Ba₂TiSnO₆ [P4/mmm], (110) in-plane biaxial strain of -1.5% / PBEsol / strain perpendicular to the (110) plane: 0.939 %
Ba₂HgZnO₄ [P4/mmm], (001) in-plane biaxial strain of -2% / MACE-MPA-0 (machine-learned potential) / mean atomic volume: 18.9 Å^3/atom
PtAg₂H₂ [Immm], -0.75% strain applied along the [010] axis / PBEsol / mean atomic volume: 11.4 Å^3/atom
Zn₂C [Fm-3m] / AM05 / mean atomic volume: 11.3 Å^3/atom
MoTaS₂Se₂ [P-6m2], under +3% shear between [11-20] and [1-100] / PBE+D3(BJ) / mean nearest-neighbour (NN) spacing: 2.486 angstrom / shortest Mo–neighbor distance in the first coordination shell: 2.518 angstrom / maximum first-shell bond length around molybdenum: 2.539 angstrom
rhombohedral BaTiO₃, +1.6% strain applied along the [0001] axis / PBEsol (remark: doubtful) / electron effective mass m*: 1.18 m_0; vs measured: unstrained BaTiO3 (P4mm): electron mass = 6.5 m_e
Cu₂TlTe₂ [I4/mmm], (001) in-plane biaxial strain of -0.5% / PBE / unit-cell edge length a: 4.011 angstrom / cell length c: 15.76 angstrom / calculated density: 7.684 g/cm³ / mean nearest-neighbour (NN) spacing: 2.832 angstrom / shortest Te–neighbor distance in the first coordination shell: 2.639 angstrom / maximum first-shell bond length around tellurium: 2.639 angstrom; vs measured: unstrained Cu2TlTe2 (I4/mmm): c = 15.21 Å (single crystal, single-crystal X-ray diffraction)
TiSiN₂O [Cc], +0.5% strain applied along the [001] axis / PBEsol / theoretical VBM–CBM gap: 2.51 eV
HfSnS₂Se₂ [P3m1] / GW (G0W0 from PBE) / theoretical VBM–CBM gap: 1.32 eV
AlW₇ [Cmmm] / r2SCAN / calculated density: 17.31 g/cm³ / mean nearest-neighbour (NN) spacing: 2.720 angstrom / unit-cell edge length a: 3.171 angstrom / unit-cell parameter b: 4.475 angstrom / cell length c: 17.76 angstrom / mean distance between the aluminum site and the 8 closest atoms: 2.716 angstrom
Sn4Ge3C [P-43m] / GFN1-xTB (tight binding) / mean atomic volume: 24.1 Å^3/atom
HgTe [P3221], +1.5% biaxial strain in the (0001) plane / HSE06 / theoretical direct gap E_g,dir: 0.884 eV; vs measured: unstrained HgTe (F-43m): band gap = 0.0 eV (300 K)